With r²SCAN+rVV10, we obtain for Sc<sub>4</sub>Se<sub>3</sub>S (No. 65) a lowest optical phonon frequency at Γ of 90 cm^-1 and a maximum phonon frequency ω<sub>max</sub> at the Gamma point (no NAC) of 363 cm^-1.

With r2SCAN, we obtain for a ScGeO(100) slab (No. 129) an electron work function of 3.78 eV.

Calculations on Na<sub>2</sub>SrGeSe<sub>4</sub> (No. 121) with r²SCAN+rVV10 yield a formation energy of -1.24 eV per atom.

Calculations on 1T-lithium titanium disulfide with r²SCAN+rVV10 yield a mean atomic volume of 15.9 Å3/atom. Experimentally, LiTiS2 (P-3m1) has a volume of 16.03 Å³/atom (diffraction).

With r2SCAN, we obtain for an InAsSe(001) slab (No. 62) a specific surface energy of 0.07 J m⁻².

With r2SCAN, we obtain for La<sub>3</sub>Pt<sub>8</sub>Ga<sub>3</sub> (No. 12) a compression modulus of 129 GPa.

Calculations on Sr<sub>2</sub>Hf<sub>3</sub>O<sub>8</sub> (No. 12) with r2SCAN yield a computed VBM–CBM gap of 4.85 eV.

Calculations on TmPdAl (No. 62) with r2SCAN (remark: 4f moments left out) yield a net magnetic moment μ of 0.00 μB per atom.